First-principles data

At the r2SCAN level, Ca2ScTaO6 (Fm-3m) shows a heat of formation of -3.4 eV/atom.
According to HSE06, HfZrPtCo (F-43m) has a magnetic moment per atom of 0.4 μ_B/atom.
According to r2SCAN, Ru₈Co (No. 139) has a magnetic moment per atom of 1.0 μ_B/atom.
At the HSEsol level, RuCo₂NiRh₂Al₆ (No. 25) shows an electronic density of states near the Fermi level (within about 0.4 eV) of 0.185 states/eV per atom.
At the WC level, FeNi₉Cu₂ (No. 123) (+2.4% [001] uniaxial strain) shows an electronic density of states near the Fermi level (within about 0.4 eV) of 1.202 states/eV per atom, a spin polarisation near the Fermi level of -49.59 % and a largest local magnetic moment (spin contribution) of 2.775 μ_B.
According to r2SCAN, Al₂Te₅ (No. 12) has a heat of formation of -0.1 eV/atom.
According to optB88-vdW, KLiSn₄Cl₁₀ (No. 97) has a calculated lowest direct bandgap of 2.992 eV.
At the LAK level, Al4As3Sb (R3m) (+2% uniaxial strain along [0001]) (remark: doubtful) shows an electron effective mass of 0.35 mₑ.
According to r2SCAN, W₃GaC₂ (No. 194) has an electronic density of states near the Fermi level (within about 0.4 eV) of 0.581 states/eV per atom.
At the GFN1-xTB (tight binding) level, Nb₈Pt (No. 69) shows a K0 of 109 GPa.
According to r2SCAN, Au₃Cu (No. 11) has a ρ_calc of 16.82 g/cm^3, an average nearest-neighbor distance of 2.792 Å, a lattice constant a of 4.940 Å, a length of lattice vector b of 5.598 Å, a lattice constant c of 9.483 Å and a conventional-cell β of 99.75 °.
At the HSE06+D3 level, C₁₀H₄N₄S₄ (No. 14) (P = 2 GPa) shows a lattice constant a of 5.595 Å, a length of lattice vector b of 5.727 Å, a lattice constant c of 16.55 Å, a ρ_calc of 1.968 g/cm^3, an average nearest-neighbor distance of 1.301 Å and a distance from carbon to the closest atom in its first coordination shell of 1.077 Å. Experiment gives C10H4N4S4 (P21/c) a = 5.814, b = 5.81, c = 17.366 Å (single crystal, 291 K, single-crystal X-ray diffraction, on the paper's own axes).